formula	symmetry	case	lab value	functional	remark	V/N [Å^3/atom]
trigonal InGaN2	P3m1, No. 156	(0001) biaxial strain, ε = -1%	-	LDA	-	13
LiH	Fm-3m	-	volume 8.45 Å³/atom (diffraction)	PBEsol	-	8
CaPd5	P6/mmm	-	volume 16.15 Å³/atom (diffraction)	PBEsol	-	17
tetragonal NiSi3P4	I-42m, No. 121	(001) biaxial strain, ε = -1%	unstrained NiSi3P4 (I-42m): volume 17.22 Å³/atom (diffraction)	LDA	-	17
trigonal PbAg2S2	P-3m1, No. 164	-	-	PET-OMat-S (machine-learned potential)	-	23
L21 HfPd2Al	-	-	-	LDA	-	16
TaNi2	I4/mmm	+1% uniaxial strain along [110]	unstrained TaNi2 (I4/mmm): volume 13.11 Å³/atom (diffraction)	EAM (force field)	doubtful: it relaxed to a cell whose proportions differ from the given one's by over 8%	13
trigonal GaAlN2	P3m1, No. 156	-	-	PET-MAD-S 1.6 (machine-learned potential)	-	11
trigonal ScAlN2	P3m1, No. 156	(0001) biaxial strain, ε = -1.5%	-	PBE	-	12
rutile-type iridium oxide	-	(100) biaxial strain, ε = -0.75%	unstrained IrO2 (P42/mnm): volume 10.68 Å³/atom (diffraction)	r2SCAN	-	11
cubic MgAgBi	F-43m, No. 216	-	-	PBEsol	-	24
rock-salt niobium carbide	-	(111) biaxial strain, ε = -0.8%	unstrained NbC (Fm-3m): volume 11.16 Å³/atom (diffraction)	PET-OMat-S (machine-learned potential)	-	11
rutile-type ruthenium dioxide	-	+1% [110] uniaxial strain	unstrained RuO2 (P42/mnm): volume 10.46 Å³/atom (diffraction)	PET-OMat-S (machine-learned potential)	-	11
HfNbB2	R-3m	-	-	PBE	-	13
tetragonal NiAgCu2	I4/mmm, No. 139	-	-	optB88-vdW	-	13
rhombohedral InBNP	R3m, No. 160	-	-	LDA	-	13
RuRhAgCu	F-43m	-	-	r2SCAN	doubtful	14
TiNbCN	P4/mmm	-	-	r2SCAN+D3(BJ)	-	10
zinc-blende ZnSe	F-43m, No. 216	(111) biaxial strain, ε = -1%	unstrained ZnSe (F-43m): volume 22.76 Å³/atom (diffraction)	AM05	-	22
tetragonal LaCo2B2	I4/mmm, No. 139	+3% [001] uniaxial strain	-	PBEsol	-	13
antifluorite Rb2Te	Fm-3m	-	-	PBEsol	-	50
hexagonal beryllium	P63/mmc, No. 194	-1.2% [0001] uniaxial strain	unstrained Be (P63/mmc): volume 8.11 Å³/atom (diffraction)	r2SCAN	-	8
rhombohedral potassium niobate	-	4 GPa	KNbO3 (P4mm) at ambient pressure: volume 12.98 Å³/atom (diffraction)	PBEsol	-	12
rock-salt lutetium monosulfide	Fm-3m, No. 225	-	volume 18.85 Å³/atom (diffraction)	PET-OMAD-S (machine-learned potential)	-	19
hexagonal TaVCN	P-6m2, No. 187	-	-	LDA	-	11
hexagonal Rh3Cu	P-6m2, No. 187	-	-	PBE	-	14
β-strontium bromide	-	-	SrBr2 (P4/n): volume 32.08 Å³/atom (diffraction)	PBEsol	-	33
CuPt	P-6m2	-	-	PET-OMAD-S (machine-learned potential)	-	13
epsilon-zirconium dihydride	I4/mmm, No. 139	10 GPa	ZrH2 (I4/mmm) at ambient pressure: volume 9.25 Å³/atom (diffraction)	LDA	-	8
rhombohedral germanium carbide	R-3m, No. 166	+2% [1-100] uniaxial strain	-	GFN1-xTB (tight binding)	-	13
cubic rhenium trioxide	-	15 GPa	ReO3 (Pm-3m) at ambient pressure: volume 13.02 Å³/atom (diffraction)	PBEsol	-	13
face-centered cubic iridium	-	-	volume 14.15 Å³/atom (diffraction)	r2SCAN	-	14